First-principles data

We ran rSCAN on antimony trichloride (#148) (under an applied pressure of 1 GPa) and found that its hole eff. mass (directional harmonic avg.) is 1.996 m_e.

We ran LDA on lithium niobate (#12) (uniaxial strain ε = +0.5% along [010]) and found that its hole eff. mass (directional harmonic avg.) is 1.454 m_e.

When TiGeSiO6 (#3) (uniaxial strain ε = -2.4% along [001]) is calculated with r²SCAN, the hole eff. mass (directional harmonic avg.) is 2.405 m_e, the strain-induced change in total energy is 2.362 meV atom⁻¹ and the σ (uniaxial, tension positive) is -1.802 GPa.

When Ge2SnTiO6 (P4/mmm) is calculated with PBEsol (remark: doubtful), the hole eff. mass (directional harmonic avg.) is 1.322 m_e.

When HfZr2SnS8 (I-4) (at 1 GPa) is calculated with PBEsol, the hole eff. mass (directional harmonic avg.) is 0.521 m_e.

We ran PBEsol on ilmenite-type manganese titanate (under biaxial strain of -4.5% in the (0001) plane) and found that its hole eff. mass (directional harmonic avg.) is 1.460 m_e, its largest local magnetic moment (spin contribution) is 4.022 μ_B, its strain-induced change in total energy is 47.97 meV atom⁻¹ and its ⟨σ∥⟩ (tension positive) is -16.07 GPa. Experiment gives unstrained MnTiO3 (R-3) an ordered moment of 4.55 μB (powder, for Mn, 4.2 K, neutron diffraction).

When wurtzite GaP (P63mc) is calculated with PBEsol, the hole eff. mass (directional harmonic avg.) is 0.234 m_e. When GaP (zincblende, F-43m) is measured, the hole mass is 0.5 m_e (300 K).

We ran r²SCAN on SrPbO2 (#123) and found that its hole eff. mass (directional harmonic avg.) is 0.125 m_e.

We ran PBEsol on In2GaAlO6 (#8) (under biaxial strain of -1.2% in the (100) plane) (remark: doubtful) and found that its hole eff. mass (directional harmonic avg.) is 1.854 m_e.

We ran LDA on W3MoSe8 (P-6m2) (+1% uniaxial strain along [11-20]) and found that its hole eff. mass (directional harmonic avg.) is 0.914 m_e.

When HfPtS4 (#10) is calculated with optB88-vdW (remark: doubtful), the hole eff. mass (directional harmonic avg.) is 0.641 m_e.

When TiSiC2 (#186) is calculated with PBEsol, the hole eff. mass (directional harmonic avg.) is 0.545 m_e.

We ran LDA on Cs2TeSe2 (Cmc21) (+1.6% uniaxial strain along [010]) and found that its hole eff. mass (directional harmonic avg.) is 1.231 m_e.

We ran optB86b-vdW on ScInO3 (C2/m) (on the lattice of GaInO3) and found that its hole eff. mass (directional harmonic avg.) is 2.165 m_e.

We ran rev-vdW-DF2 on SnPbO2 (#36) and found that its hole eff. mass (directional harmonic avg.) is 1.395 m_e.

We ran PBE on magnesium oxide (#136) (under uniaxial strain of +2% in the [001] direction, other dimensions fixed) and found that its hole eff. mass (directional harmonic avg.) is 2.016 m_e, its strain-induced change in total energy is 2.962 meV atom⁻¹ and its σ (uniaxial, tension positive) is 3.875 GPa.